DFT results

compound & symmetry & system & measured & theory & remark & result \\
\hline
La$_4$CuZn & P4/mmm & Cd$_\text{Cu}$ center, 1 in 4 & - & HSE06 & - & substitution energy E$_{sub}$ -0.29 eV \\
cubic BaFeO$_3$ & Pm$\bar{3}$m & Sn$_\text{Fe}$ center, 1 in 8 & - & WC & - & DOS within ~0.4 eV of E$_F$ 0.220 states/eV per atom; spin polarization near the Fermi level 0.59 %; total magnetic moment per cell 26.79 μ_B; largest single-site spin moment (m$_{max}$) 3.343 μ_B \\
1T-NbSe$_2$ & - & vanadium atom occupying a Nb lattice site, 1 in 9 & - & BEEF-vdW & - & DOS within ~0.4 eV of E$_F$ 0.510 states/eV per atom; spin polarization near the Fermi level -0.83 %; largest single-site spin moment (m$_{max}$) 1.550 μ_B \\
half-Heusler ZrPdGe & - & - & - & PBEsol & without LO-TO splitting & ω$_{max}$(Γ) 219 1/cm \\
Ga2PAs & - & (110) film, about 10 Å thick, with N for the outermost As & - & r2SCAN & doubtful: the cells may differ in a second way, such as a distortion that only some of them made, so their differences needn't come from the stated change & calculated lowest direct bandgap 0.460 eV \\
SrRhGa$_3$ (100) & I4mm & 8.7 Å film & - & HSE06 & - & DOS within ~0.2 eV of E$_F$ 0.464 states/eV per atom \\
ZrSSe & P2/m & 2D sheet, 2 layers & bulk ZrSSe (alloy, P-3m1): band gap = 1.32 eV (optical absorption) & HSE06+D3 & - & calculated bandgap energy 1.25 eV \\
ordered Cd$_{0.5}$Zn$_{0.5}$S (110) & Pmc2$_1$ & 10.2 Å film & - & HSE06 & - & mean distance to the closest neighbouring atom 2.346 Å; slab thickness between the outermost nuclei 8.364 Å; minimum distance between any two atoms 2.221 Å \\